Calculated properties

SevenNet-0 (machine-learned potential) gives SnSiO4 (F-43m) an aggregate compressional wave velocity V_P of 7.232 km/s, a transverse elastic wave velocity in the polycrystal of 3.049 km/s and a θ_D^el of 361.8 K.

PET-MAD-S 1.6 (machine-learned potential) gives Mg4SnN4 (P-43m) an aggregate compressional wave velocity V_P of 7.817 km/s, a transverse elastic wave velocity in the polycrystal of 4.821 km/s and a θ_D^el of 673.5 K.

SevenNet-l3i5 (machine-learned potential) gives AlCoO3 (Pm-3m) an aggregate compressional wave velocity V_P of 7.709 km/s, a transverse elastic wave velocity in the polycrystal of 3.200 km/s and a θ_D^el of 508.5 K.

GGA-PBE predicts that Ag8SeS3 (Pm-3m) (remark: doubtful) has an aggregate compressional wave velocity V_P of 3.235 km/s, a transverse elastic wave velocity in the polycrystal of 1.034 km/s and a θ_D^el of 127.7 K.

GGA-PBEsol gives HfCuAl (F-43m) (remark: doubtful) an aggregate compressional wave velocity V_P of 5.175 km/s, a transverse elastic wave velocity in the polycrystal of 2.806 km/s and a θ_D^el of 360.2 K.

GGA-PBE predicts that rocksalt CdTe has an aggregate compressional wave velocity V_P of 3.220 km/s, a transverse elastic wave velocity in the polycrystal of 1.647 km/s and a θ_D^el of 179.3 K. Experimentally, CdTe (F-43m) has a Debye temperature of 160 K (calorimetric, limit T to 0 K). Experimentally, CdTe (zincblende, F-43m) has a longitudinal speed of sound of 3.4 km/s (300 K) and a transverse speed of sound of 1.7 km/s (300 K).

PET-OMAD-S (machine-learned potential) gives GaP (F-43m) (lattice parameters set to InP values) an aggregate compressional wave velocity V_P of 4.581 km/s, a transverse elastic wave velocity in the polycrystal of 3.270 km/s and a θ_D^el of 358.5 K. Experiment gives unstrained GaP (zincblende, F-43m) a Debye temperature of 450 K.

DFT-LDA predicts that NaCl-type SnS has an aggregate compressional wave velocity V_P of 4.543 km/s, a transverse elastic wave velocity in the polycrystal of 2.534 km/s and a θ_D^el of 295.6 K. Measurements on SnS (Pnma) find a longitudinal speed of sound of 3715 m/s, or 3.715 km/s (ultrasonic pulse echo) and a transverse speed of sound of 1701 m/s (ultrasonic pulse echo). Measurements on SnS (phase not stated) find a Debye temperature of 270 K (80 K).

DFT-LDA gives FePt2Ni (P4/mmm) (remark: not the ground state) an aggregate compressional wave velocity V_P of 5.014 km/s, a transverse elastic wave velocity in the polycrystal of 2.595 km/s and a θ_D^el of 369.0 K.

MACE-MPA-0 (machine-learned potential) gives cubic CaSiO3 perovskite an aggregate compressional wave velocity V_P of 10.46 km/s, a transverse elastic wave velocity in the polycrystal of 6.416 km/s and a θ_D^el of 1001 K. Experiment gives CaSiO3 (wollastonite, P-1) a longitudinal speed of sound of 7.48 km/s, a transverse speed of sound of 4.26 km/s and a Debye temperature of 594 K (from elastic constants).

MACE-MPA-0 (machine-learned potential) gives Ti4C3N (Pm-3m) (lattice parameters set to Hf4C3N values) an aggregate compressional wave velocity V_P of 8.195 km/s, a transverse elastic wave velocity in the polycrystal of 5.381 km/s and a θ_D^el of 761.7 K.

r²SCAN gives NaCl-type AlP an aggregate compressional wave velocity V_P of 7.842 km/s, a transverse elastic wave velocity in the polycrystal of 4.306 km/s and a θ_D^el of 566.8 K. When AlP (F-43m) is measured, the Debye temperature is 687 K (300 K).

PET-OMat-S (machine-learned potential) gives HfZrNb4 (F-43m) an aggregate compressional wave velocity V_P of 4.321 km/s, a transverse elastic wave velocity in the polycrystal of 1.518 km/s and a θ_D^el of 188.7 K.

MACE-MPA-0 (machine-learned potential) predicts that rock-salt SrO (Fm-3m) has an aggregate compressional wave velocity V_P of 5.742 km/s, a transverse elastic wave velocity in the polycrystal of 3.397 km/s and a θ_D^el of 431.1 K. As measured, it has a longitudinal speed of sound of 5.817 km/s (rock salt, single crystal, 298 K, Hill average from single-crystal constants, ultrasonic pulse), a transverse speed of sound of 3.43 km/s (rock salt, polycrystal) and a Debye temperature of 438.5 K (rock salt, 296 K, from elastic constants, Hill average of single-crystal elastic constants, ultrasonic pulse).

CHGNet 0.3.0 (machine-learned potential) predicts that antifluorite Mg2Ge has an aggregate compressional wave velocity V_P of 5.268 km/s, a transverse elastic wave velocity in the polycrystal of 2.252 km/s and a θ_D^el of 270.1 K. Experiment gives it a Debye temperature of 492 K (single crystal, from elastic constants).

PET-OMAD-S (machine-learned potential) gives half-Heusler ScPtSb (F-43m) an aggregate compressional wave velocity V_P of 4.353 km/s, a transverse elastic wave velocity in the polycrystal of 2.359 km/s and a θ_D^el of 284.3 K.

PET-MAD-S 1.6 (machine-learned potential) predicts that In4CN3 (Pm-3m) (on the lattice of Zr4CN3) has an aggregate compressional wave velocity V_P of 6.311 km/s, a transverse elastic wave velocity in the polycrystal of 3.465 km/s and a θ_D^el of 497.3 K.

PET-OMAD-S (machine-learned potential) predicts that LiPt7 (Fm-3m) has an aggregate compressional wave velocity V_P of 4.181 km/s, a transverse elastic wave velocity in the polycrystal of 2.085 km/s and a θ_D^el of 285.3 K.

PET-OMat-S (machine-learned potential) predicts that Pt3Au (Pm-3m) (lattice parameters set to Fe3Au values) has an aggregate compressional wave velocity V_P of 5.352 km/s, a transverse elastic wave velocity in the polycrystal of 2.127 km/s and a θ_D^el of 302.1 K.

SevenNet-0 (machine-learned potential) predicts that Mo6PtAl (Pm-3) has an aggregate compressional wave velocity V_P of 5.914 km/s, a transverse elastic wave velocity in the polycrystal of 2.845 km/s and a θ_D^el of 380.9 K.

GGA-PBEsol gives 3C-SiC an aggregate compressional wave velocity V_P of 12.11 km/s, a transverse elastic wave velocity in the polycrystal of 7.608 km/s and a θ_D^el of 1143 K. Experiment gives SiC (F-43m) a longitudinal speed of sound of 11.2 km/s (cubic) and a Debye temperature of 1200 K (3C, 300 K). Experiment gives SiC (phase not stated) a transverse speed of sound of 7.6 km/s (macroscopically isotropic).

PET-MAD-S 1.6+D3(BJ) (machine-learned potential) gives metacinnabar (HgS) an aggregate compressional wave velocity V_P of 3.063 km/s, a transverse elastic wave velocity in the polycrystal of 1.181 km/s and a θ_D^el of 135.0 K. In the lab, HgS (cinnabar, P3121) shows a longitudinal speed of sound of 2.4 km/s and a transverse speed of sound of 1.27 km/s. In the lab, HgS (phase not stated) shows a Debye temperature of 152 K (calorimetric, extrapolated to 0 K).

MACE-MPA-0 (machine-learned potential) predicts that YPtBi (F-43m) has an aggregate compressional wave velocity V_P of 3.518 km/s, a transverse elastic wave velocity in the polycrystal of 1.800 km/s and a θ_D^el of 204.0 K. In experiments on it, the Debye temperature is 222 K (single crystal, calorimetric, relaxation calorimetry).

PET-OMAD-S (machine-learned potential) predicts that B1 PbSe has an aggregate compressional wave velocity V_P of 3.023 km/s, a transverse elastic wave velocity in the polycrystal of 1.606 km/s and a θ_D^el of 175.0 K. Experiment gives it a longitudinal speed of sound of 3220 m/s (NaCl type), a transverse speed of sound of 1750 m/s (300 K, ultrasonic pulse-echo) and a Debye temperature of 138 K (cubic, single crystal).

SevenNet-0 (machine-learned potential) gives c-ZrO2 an aggregate compressional wave velocity V_P of 7.640 km/s, a transverse elastic wave velocity in the polycrystal of 3.942 km/s and a θ_D^el of 584.2 K. When ZrO2 (phase not stated) is measured, the longitudinal speed of sound is 7020 m/s (ceramic, sample density 5.70 g/cm3) and the transverse speed of sound is 3660 m/s (ceramic, sample density 5.70 g/cm3).

SevenNet-l3i5 (machine-learned potential) predicts that cubic perovskite SrSnO3 (pressurized to 12 GPa) has an aggregate compressional wave velocity V_P of 7.220 km/s, a transverse elastic wave velocity in the polycrystal of 4.044 km/s and a θ_D^el of 570.8 K.

PBEsol+D3 gives wurtzite AlN an aggregate compressional wave velocity V_P of 10.48 km/s, a transverse elastic wave velocity in the polycrystal of 6.019 km/s and a θ_D^el of 911.4 K. When AlN (P63mc) is measured, the longitudinal speed of sound is 10.45 km/s (ceramic, sintered, 4-6 um grains, 1-2% voids), the transverse speed of sound is 6.4 km/s (from the single-crystal elastic constants) and the Debye temperature is 1150 K (298 K).

MACE-MPA-0 (machine-learned potential) predicts that rock-salt SnSe (Fm-3m) has an aggregate compressional wave velocity V_P of 3.534 km/s, a transverse elastic wave velocity in the polycrystal of 1.831 km/s and a θ_D^el of 201.9 K. In the lab, SnSe (Pnma) shows a transverse speed of sound of 1250 m/s (ultrasonic pulse echo). In the lab, SnSe (orthorhombic distorted rock salt, Pnma) shows a Debye temperature of 188 K (300 K). In the lab, SnSe (α, Pnma) shows a longitudinal speed of sound of 2717 m/s.

PET-OMat-S (machine-learned potential) predicts that ZrN (Fm-3m) (on the lattice of InN) has an aggregate compressional wave velocity V_P of 6.844 km/s, a transverse elastic wave velocity in the polycrystal of 3.978 km/s and a θ_D^el of 557.5 K. Experiment gives unstrained ZrN (B1, Fm-3m) a Debye temperature of 515 K (calorimetric, computed per mole of metal atoms only, low-temperature specific heat).

GGA-PBEsol predicts that GaSb (F-43m) (lattice parameters set to InSb values) has an aggregate compressional wave velocity V_P of 3.181 km/s, a transverse elastic wave velocity in the polycrystal of 2.190 km/s and a θ_D^el of 215.6 K. As measured, unstrained GaSb (ZnS type, F-43m) has a Debye temperature of 270 K.

GGA-PBEsol predicts that B1 InN has an aggregate compressional wave velocity V_P of 6.137 km/s, a transverse elastic wave velocity in the polycrystal of 3.514 km/s and a θ_D^el of 501.6 K. Measurements on InN (P63mc) find a Debye temperature of 660 K (298 K).

PET-OMat-S (machine-learned potential) gives cubic perovskite TlGeI3 an aggregate compressional wave velocity V_P of 2.566 km/s, a transverse elastic wave velocity in the polycrystal of 1.375 km/s and a θ_D^el of 132.0 K.